Calculated properties

| Compound | Case | Method | Remark | Result | expt. |
|---|---|---|---|---|---|
| S substituting for Si at the coincidence interface of C54 TiSi2(001) with Ru(0001) | one solute atom per 0.79 nm², matched at 1:3 surface cells, rotated by 29.9°, Ru strained by 2% and 1.4%, with a the shortest axis and c the longest | DFT (r2SCAN) | this method missed its lab check; an idealized interface, with no sites tried inside the Ru; the conductor would break within itself first | Rice-Wang change in the work of separation per solute atom (negative if embrittling) (solute on the TiSi2 fracture surface) -1.42 eV; change in the work of separation per area (solute on the TiSi2 fracture surface) -0.29 J/m² | - |
| amorphous Si₃N₄ surface with 4.3 NH₂ nm⁻² and 4.3 NH nm⁻² | iodoethane adsorbed, 1.16 nm² supercell, gas pressure 10 Pa | transition-state theory on ωB97M-V//r2SCAN+rVV10 | not checked against measurements; one patch of a glass that a learned potential made; the slab has a lower form | log10 of the equilibrium fractional coverage by the intact molecule, ignoring reactions (250 °C) -7.2 | - |
| NH₂/OH/NH-terminated amorphous Si₂N₂O (1.7, 3.4 and 3.4 groups/nm², respectively) | reaction OH* + aniline → NHPh* + H2O, lateral cell area: 1.18 nm² | rev-vdW-DF2//r2SCAN+rVV10 | not checked against measurements; its edge-sharing tetrahedra may be unusually reactive; one patch of a glass that a learned potential made; the slab has a lower form | reaction energy (from the separated reactants to the adsorbed products) -0.32 eV; reaction energy (from the separated reactants to the separated products) 0.13 eV; desorption energy of the gaseous product 0.46 eV | - |
| Heusler YAu₂In | - | DFT-PBEsol | - | lattice constant a 6.886 Å | a = 6.905 Å (diffraction) |
| the reaction Mo((CH3)3CN)2(C2H5)Cl* → Mo((CH3)3CN)2Cl* + C2H5* on Mo(110) | - | rev-vdW-DF2 | an earlier saddle may be higher | Mo-C distance in the transition state (breaking bond) 3.06 Å; magnitude of the transition state's imaginary frequency (rigid slab) 130 cm-1; net Bader charge on the adsorbate in the transition state -1.68 e; zero-point correction to the forward barrier -0.07 eV | - |
| amorphous InGaZnO4 | In atom (bonded to 4 O; 3.28 Å from the defect) at an O vacancy holding one H (charge -1; as H on metal; the missing O was bonded to 2 Ga and 1 Zn; nearest metals Zn at 1.6 Å, Ga at 1.8 Å, Ga at 1.9 Å, Zn at 3.2 Å and In at 3.3 Å) | DFT (r2SCAN) | not checked against measurements; a learned potential made the glass; it may ionize in a larger cell; metals trap two of the electrons, and in HSE06 such forms are almost never as stable as charge +1; without the cell's charged background, about 0.2 eV higher per unit of positive charge; with the core hole its sign may differ | initial-state In 1s binding-energy shift (relative to its element's mean in the defect-free film) 0.09 eV; initial-state In 1s binding-energy shift (relative to the same atom without the defect) 0.00 eV | - |
| freestanding (110)-oriented monoclinic Hf₀.₅Zr₀.₅O₂ (P21/c) thin film with a thickness of 8 cation layers | Hf/Zr alternating plane by plane, after adsorption of 5 H₂O per side per 38 Å² cell | r2SCAN+rVV10 | not checked against measurements; some molecules are loosely bound and turn easily; sensitive to the arrangement of H | effective coordination number in cation layer 7 (counted from the face with the higher vacuum level) 6.8; effective coordination number in cation layer 8 (counted from the face with the higher vacuum level) 6.6 | - |
| second transition state in the aqueous cleavage of the Si-O bond of Si(NHSiH3)2(OH)-OSiH3 (a cluster model of silicon oxynitride) by water | 3 further explicit waters, in pure water, associative path; at this point: Si-O breaks and H transfer | ωB97M-V/SMD//B3LYP-D4 | - | Si-O Wiberg bond order (bond to the leaving group) 0.37; intrinsic atomic orbital charge on the central Si 1.77 e; intrinsic atomic orbital charge on the leaving O -0.93 e | - |